Ti₃InN (space group Cmmm) was studied in r²SCAN+D3(BJ), where its computed energy band gap equals 0.00 eV.
Within PBEsol+DMFT, BaNi₂Pb₂O₇ (space group I4/mmm) (remark: not the ground state) is found to have a computed energy band gap of 0.42 eV.
WReS₃Te (space group P3m1) (applied [0001]–[11̄00] shear of +1.12%) was studied in HISS, where its computed energy band gap equals 0.00 eV.
CuGa₃As₂Te₂ (space group P4̄m2) was studied in GW (G0W0 from r²SCAN), where its computed energy band gap equals 0.71 eV.
BeO (space group P42/mnm) (+3% uniaxial strain along [100]) was studied in HSE06, where its computed energy band gap equals 9.02 eV. Experimentally, unstrained BeO (P63mc) has a band gap of 10.5 eV.
Within HSE06, Cs₂MoOBr₅ (space group I4mm) (+1.5% isotropic strain within the (001) plane) is found to have a computed energy band gap of 2.56 eV.
Within HSE12s, rutile GeO2 (space group P42/mnm) (+4.5% shear strain between [001] and [110]) is found to have a computed energy band gap of 4.64 eV. Experiment gives unstrained GeO2 (rutile, P42/mnm) a band gap of 4.68 eV (10 K, optical absorption).
Within EV93, Na₂LiTaS₄ (space group P4̄2m) is found to have a computed energy band gap of 3.35 eV.
Within PBEsol+DMFT, Ta3Nb2 (space group R-3m) is found to have a computed energy band gap of 0.00 eV.
Within HSE06+D3(BJ), WMoS₃Se (space group P3m1) (at a pressure of 2 GPa) is found to have a computed energy band gap of 1.06 eV.
Within WC, YRuGa (space group P6̄m2) is found to have a computed energy band gap of 0.00 eV.
Within HSE06, TaW₂N₃ (space group P31m) is found to have a computed energy band gap of 0.00 eV.
Within HISS, MgBiO3 (space group R-3) (+2% biaxial strain in the (10-10) plane) is found to have a computed energy band gap of 2.48 eV.
CuInSnTe₃Se (space group P1) was studied in HSE06, where its computed energy band gap equals 1.14 eV.
Within DD-RSH-CAM+SOC, Mg2Zn3Se3Te2 (space group Cm) is found to have a computed energy band gap of 2.55 eV.
Within WC, CaAuInGa (space group C2/m) (at a pressure of 4.5 GPa) is found to have a computed energy band gap of 0.00 eV.